Computed values

WSO6 in R-3, no. 148 by DFT-LDA → volume per atom 10 A^3/atom
rutile TiO2 by PET-MAD-S 1.6 (machine-learned potential) → volume per atom 10 A^3/atom [expt.: volume = 10.41 Å³/atom (diffraction)]
cubic NaTaO3 in Pm-3m by SevenNet-l3i5 (machine-learned potential) → volume per atom 13 A^3/atom [expt.: volume = 12.15 Å³/atom (diffraction)]
Sc4AlInN6 in Cmmm, no. 65 by PET-OMat-S+D3(BJ) (machine-learned potential) → volume per atom 11 A^3/atom
TiGe3O8 in P2, no. 3 by PET-MAD-S 1.6 (machine-learned potential) → volume per atom 9 A^3/atom
Ta2VB6 in R-3m, no. 166 by r2SCAN meta-GGA → volume per atom 9 A^3/atom
Co4HfZrSi4 in Cmmm, no. 65 by DFT (PBEsol) → volume per atom 13 A^3/atom
Al3Ni in Pm-3m, no. 221 by DFT (PBE) → volume per atom 14 A^3/atom
InN in F-43m by r2SCAN meta-GGA → volume per atom 16 A^3/atom [expt.: InN (P63mc): volume = 15.39 Å³/atom (diffraction)]
BiSc2SbSe2Te4 in Pm, no. 6 by DFT (PBE) → volume per atom 33 A^3/atom
CoWP in Pnma, no. 62 by DFT (PBEsol) → volume per atom 12 A^3/atom
SnGeSe2 in P21/m by rev-vdW-DF2 → volume per atom 26 A^3/atom
AlGa2Nb3N8 in Pm by SevenNet-l3i5 (machine-learned potential) → volume per atom 14 A^3/atom
In3GaS4 in Cm, no. 8 by DFT-LDA → volume per atom 24 A^3/atom
Pb2SSe in P4/mmm, no. 123 by MACE-MPA-0 (machine-learned potential) → volume per atom 29 A^3/atom
Ni2Cu3 in I4/mmm, no. 139 by MACE-MPA-0 (machine-learned potential) → volume per atom 12 A^3/atom
TaNbCS in Imm2, no. 44 by MACE-MPA-0 (machine-learned potential) → volume per atom 14 A^3/atom
HfSnS2Se2 in Cm by PBE+D3(BJ) → volume per atom 24 A^3/atom
Au3Cu in P4/mmm by PET-OMAD-S (machine-learned potential) → volume per atom 16 A^3/atom [expt.: Au3Cu (Pm-3m): volume = 15.58 Å³/atom (diffraction)]
TiNbCo6 in P4/mmm, no. 123 by PET-OMat-S (machine-learned potential) → volume per atom 12 A^3/atom
zinc-blende CdSe in F-43m, no. 216 by MACE-MPA-0+D3(BJ) (machine-learned potential) → volume per atom 29 A^3/atom [expt.: CdSe (P63mc): volume = 28.05 Å³/atom (diffraction)]
FeAsS in P2_1/c, no. 14 by PET-OMat-S (machine-learned potential) → volume per atom 14 A^3/atom [expt.: volume = 14.62 Å³/atom (diffraction)]
In2Ga4As5P in Cm, no. 8 by DFT-LDA → volume per atom 24 A^3/atom
InAlN2 in Pmc2_1, no. 26 by MACE-MPA-0 (machine-learned potential) → volume per atom 13 A^3/atom
ScAlGa in Imma, no. 74 by PET-OMAD-S (machine-learned potential) → volume per atom 17 A^3/atom
WMo2 in Fmmm, no. 69 by PET-MAD-S 1.6 (machine-learned potential) → volume per atom 16 A^3/atom
Si2GeC in P-4m2 by GFN1-xTB (tight binding) → volume per atom 16 A^3/atom
orthorhombic InS in Pnnm by DFT (PBEsol) → volume per atom 23 A^3/atom [expt.: volume = 23.29 Å³/atom (diffraction)]
In5Al3Te8 in C2, no. 5 by DFT (PBEsol) → volume per atom 30 A^3/atom
Ni2Si in P-62m, no. 189 by DFT (PBEsol) → volume per atom 11 A^3/atom [expt.: Ni2Si (P63/mmc): volume = 10.51 Å³/atom (diffraction)]
CrN in P-6m2, no. 187 by SevenNet-0 (machine-learned potential) → volume per atom 8 A^3/atom [expt.: CrN (Fm-3m): volume = 8.92 Å³/atom (diffraction)]
Cs2Y2Hg2Se5S in Amm2, no. 38 by MACE-MPA-0 (machine-learned potential) → volume per atom 32 A^3/atom